Computed values

compound; space group; system; functional; remark; result; measured
intermetallic TaW7; P4/mmm; (100) plane strained biaxially by -1%; EAM (force field); -; volume 15.9 Å³ per atom; -
InSbSSe2; P3m1; -0.5% uniaxial strain along [11-20]; LDA; -; mean electron mass 0.18 electron masses; -
intermetallic Pd2AlPb; P21/c; -; PET-MAD-S 1.6 (machine-learned potential); -; bulk modulus 98 GPa; -
ordered MoReS1.5Te2.5; P3m1; -; PBEsol+DMFT; -; "largest lasting moment of a d shell in the paramagnet 0.075 μB; largest instantaneous moment of a d shell 1.793 μB; mass enhancement of the quasiparticles 1.005"; -
intermetallic Y3Ru2In; P4/mmm; +2% uniaxial strain parallel to [100]; HSE06; -; calculated band gap 0.00 eV; -
intermetallic Mn5In; Cmmm; +1% uniaxial strain parallel to [010]; PBEsol; -; "density of states within about 0.2 eV of the Fermi level 0.987 states/eV per atom; spin polarisation near the Fermi level 2.07 %; largest spin moment on one atom 3.108 μB; energy relative to the unstrained cell 0.466 meV/atom; uniaxial stress, positive in tension 1.336 GPa"; -
β-GaSe; P63/mmc; -; rev-vdW-DF2; -; volume 25.0 Å³ per atom; volume = 24.24 Å³/atom (diffraction)
KTlCdZrS4; I222; -; LDA; -; calculated band gap 2.36 eV; -
intermetallic Ni3Au; P63/mmc; -; mBEEF; doubtful: the run may have ended in a false, metastable or unconverged electronic or spin state; "density of states within about 0.2 eV of the Fermi level 0.728 states/eV per atom; spin polarisation near the Fermi level -57.85 %; largest spin moment on one atom 0.755 μB"; -
intermetallic V3W6Mo2; C2/m; -; PET-OMat-S (machine-learned potential); -; energy of formation -0.08 eV per atom; -
WGeO4; Pnna; (001) plane strained biaxially by +1%; PBEsol; -; volume 13.2 Å³ per atom; -
Ru3Co3Ni; I4mm; -; r²SCAN; -; net moment 1.22 μB per atom; -